At the EAM (force field) level, Co<sub>3</sub>Al (Immm) shows a volume per atom of 12.0 Å³/atom.

At the revTPSS level, TaNbN2 (P4/mmm) shows a volume per atom of 10.7 Å³/atom.

At the MACE-MPA-0 (machine-learned potential) level, Hf<sub>2</sub>RuNi (P4/mmm) shows a volume per atom of 16.6 Å³/atom.

At the PBEsol level, VCuBr<sub>2</sub>F (P2/m) shows a volume per atom of 19.4 Å³/atom.

According to PBE, α-NaFeO2-type NaInO2 (R-3m) has a volume per atom of 13.0 Å³/atom.

According to r2SCAN, Cd<sub>4</sub>HgSe<sub>2</sub>Te<sub>3</sub> (Imm2) has a volume per atom of 32.7 Å³/atom.

At the PBE level, VWN<sub>2</sub> (Imm2) shows a volume per atom of 9.5 Å³/atom.

According to PBEsol, WMo<sub>2</sub>Si<sub>6</sub> (C222) (-1.5% uniaxial strain along [010]) has a volume per atom of 13.1 Å³/atom.

At the AM05 level, AuNiCd<sub>2</sub>Pb<sub>2</sub> (F222) shows a volume per atom of 21.2 Å³/atom.

According to PET-MAD-S 1.6 (machine-learned potential), Mg<sub>4</sub>PTe<sub>2</sub>Br (Pmm2) has a volume per atom of 30.8 Å³/atom.

At the PBE+D2 level, GeSiC<sub>2</sub> (P-6m2) (at 4 GPa) shows a volume per atom of 13.3 Å³/atom.

At the WC level, Ga3PSb2 (Imm2) shows a volume per atom of 25.6 Å³/atom.

According to PBE, LiPb2O6I (Fm-3m) has a volume per atom of 13.2 Å³/atom.

According to PET-OMAD-S (machine-learned potential), Hf<sub>5</sub>Zr<sub>2</sub>C<sub>7</sub> (C2/m) (-2% biaxial strain in the (100) plane) has a volume per atom of 12.0 Å³/atom.

According to PET-OMat-S (machine-learned potential), Cr<sub>2</sub>AgTe<sub>4</sub> (Fd-3m) has a volume per atom of 27.2 Å³/atom. Experimentally, it has a volume of 26.25 Å³/atom (diffraction).

According to CHGNet 0.3.0 (machine-learned potential), BiSbS3 (C2) (+1% biaxial strain in the (001) plane) has a volume per atom of 26.6 Å³/atom.

According to LDA, Al<sub>2</sub>AsSb (P-4m2) has a volume per atom of 25.3 Å³/atom.

According to PBEsol, Au3Cd2 (C2/m) (+0.5% uniaxial strain along [010]) has a volume per atom of 17.9 Å³/atom.

According to PBEsol, SnGe<sub>2</sub>S<sub>3</sub> (P-3m1) has a volume per atom of 21.0 Å³/atom.

At the GFN1-xTB (tight binding) level, Si<sub>2</sub>GeSn (P3m1) (+2.4% biaxial strain in the (10-10) plane) shows a volume per atom of 25.8 Å³/atom.

At the PBEsol level, Fe<sub>2</sub>CoNiB<sub>2</sub> (Pma2) shows a volume per atom of 8.5 Å³/atom.

According to PBE, MgZn<sub>2</sub>O<sub>3</sub> (Cmc2<sub>1</sub>) (+1% biaxial strain in the (010) plane) has a volume per atom of 12.4 Å³/atom.

At the PBE level, Hg<sub>4</sub>Sn<sub>2</sub>S<sub>5</sub>Te (P3m1) (at 1 GPa) shows a volume per atom of 23.3 Å³/atom.

At the PBE level, CuAu-ordered InGaSb2 (P-4m2) shows a volume per atom of 33.7 Å³/atom.

According to PBEsol, TaZn<sub>2</sub> (Cmmm) (-0.8% uniaxial strain along [001]) has a volume per atom of 15.0 Å³/atom.

According to optB88-vdW, TiSn<sub>2</sub>Se<sub>6</sub> (C2/m) has a volume per atom of 25.9 Å³/atom.

According to PET-MAD-S 1.6 (machine-learned potential), Ni<sub>2</sub>AuSn (Cmcm) (+2.4% uniaxial strain along [100]) has a volume per atom of 14.5 Å³/atom.

According to PET-MAD-S 1.6+D3(BJ) (machine-learned potential), MgZn3O4 (P-43m) (+1.5% uniaxial strain along [001]) has a volume per atom of 11.7 Å³/atom.

According to r²SCAN+rVV10, MnAg<sub>2</sub>Sn (Fm-3m) has a volume per atom of 18.1 Å³/atom.

According to PET-OMat-S+D3(BJ) (machine-learned potential), Mg4SSeTe2 (P-42m) has a volume per atom of 28.2 Å³/atom.

According to PBEsol, Na<sub>2</sub>HfMoO<sub>6</sub> (R3) (+0.5% uniaxial strain along [1-100]) has a volume per atom of 11.9 Å³/atom.

At the PBEsol level, FeNi3B2 (Fmm2) (+2% uniaxial strain along [010]) (remark: not the ground state) shows a volume per atom of 8.6 Å³/atom.